First-principles data

Within WC, hexagonal BeTaSi (P63/mmc) is found to have an average DOS within approximately ±0.2 eV of the Fermi level of 0.322 states/eV per atom.

Within HSEsol, tetragonal NaS4I (I41/amd) is found to have a calculated bandgap of 0.00 eV.

Measurements on RuO2 (P42/mnm) find a plasma energy of 5.22 eV (Drude term of Drude-Lorentz fit, bulk) and a plasma energy of 3.16 eV (in the basal plane, reflectivity). Within GGA-PBEsol, RuO2 (P42/mnm) is found to have an average DOS within approximately ±0.2 eV of the Fermi level of 0.559 states/eV per atom, an unscreened plasma energy averaged over polarisation directions of 3.643 eV, an intraband plasma energy for polarisation parallel to the basal plane of 3.641 eV, a Drude plasma energy ħω_p along the c axis of 3.645 eV, a bulk resistivity × MFP, directional mean of 11.74 10⁻¹⁶ Ω m² and a resistivity–mean free path product in the basal plane of 12.04 10⁻¹⁶ Ω m².

In experiments on Mg2Si (Fm-3m), the Debye temperature is 450 K. Mg2Si (Fm-3m) was studied in GGA-PBEsol, where its longitudinal sound speed in the polycrystalline material equals 7.666 km s⁻¹, its aggregate shear-wave velocity VS equals 4.796 km s⁻¹ and its Debye temperature ΘD from the average sound velocity equals 569.3 K.

When ZnSe (F-43m) is measured, the band gap is 2.8 eV (bulk). zinc blende ZnSe (F-43m) was studied in GLLB-SC, where its calculated bandgap equals 2.35 eV.

cubic antiperovskite MgCNi3 (biaxially strained by -3.6% in the (001) plane) was studied in PET-OMat-S (machine-learned potential), where its atomic volume equals 10.5 Å³ per atom.

Experimentally, BN (hexagonal, P63/mmc) has a highest zone-centre phonon of 1370 cm⁻¹ (Lorentz oscillator parameters from literature infrared data). wurtzite boron nitride was studied in PET-OMat-S (machine-learned potential) (remark: without LO-TO splitting), where its highest phonon wavenumber at q = 0 (without LO–TO splitting) equals 1111 1/cm.

Within r²SCAN, rock salt yttrium monoarsenide is found to have an average DOS within approximately ±0.2 eV of the Fermi level of 0.077 states/eV per atom, an unscreened plasma energy averaged over polarisation directions of 1.751 eV and a bulk resistivity × MFP, directional mean of 99.94 10⁻¹⁶ Ω m².

Experiment gives unstrained MgO (Fm-3m) a band gap of 7.6 eV. Within vdW-DF-cx, MgO (Fm-3m) (-1.5% biaxial strain in the (001) plane) is found to have a calculated bandgap of 4.63 eV.

half-Heusler lithium zinc nitride was studied in GGA-PBEsol (remark: doubtful), where its orientationally averaged electronic relative permittivity εr,∞ equals 7.860, its lattice thermal conductivity at 300 K, averaged over x, y and z equals 14.99 W/(m·K), its average lattice thermal conductivity of the isotopically pure crystal at 300 K equals 17.74 W/(m·K) and its orientationally averaged refractive index in the long-wavelength limit equals 2.804.

In the lab, GaSb (zincblende, F-43m) at ambient pressure shows a bulk modulus of 56.9 GPa (elastic constants). Within PET-OMAD-S (machine-learned potential), gallium(III) antimonide-I (at a pressure of 2 GPa) is found to have a bulk modulus B of 57 GPa.

Within GGA-PBEsol, trigonal AuPd2AgSn2 (P-3m1) is found to have a C33 of 204.2 GPa, a C44 of 15.94 GPa, an unscreened plasma energy averaged over polarisation directions of 5.984 eV, an intraband plasma energy for polarisation parallel to the basal plane of 6.567 eV, a Drude plasma energy ħω_p along the c axis of 4.598 eV and a bulk resistivity × MFP, directional mean of 14.20 10⁻¹⁶ Ω m².

Within GGA-PBEsol, cubic InB3P4 (P-43m) is found to have a longitudinal sound speed in the polycrystalline material of 7.751 km s⁻¹, an aggregate shear-wave velocity VS of 4.550 km s⁻¹ and a Debye temperature ΘD from the average sound velocity of 614.4 K.

Within PET-OMAD-S (machine-learned potential), trigonal calcium magnesium nitride (CaMg2N2) (P-3m1) is found to have an atomic volume of 13.0 Å³ per atom.

When unstrained InP (F-43m) is measured, the volume is 25.03 Å³/atom (diffraction). zinc-blende InP (F-43m) (-0.75% biaxial strain in the (001) plane) was studied in PET-MAD-S 1.6 (machine-learned potential), where its atomic volume equals 25.6 Å³ per atom.

In the lab, TiC (Fm-3m) shows a volume of 10.13 Å³/atom (diffraction). zinc blende titanium(IV) carbide (F-43m) was studied in vdW-DF-cx, where its atomic volume equals 13.0 Å³ per atom.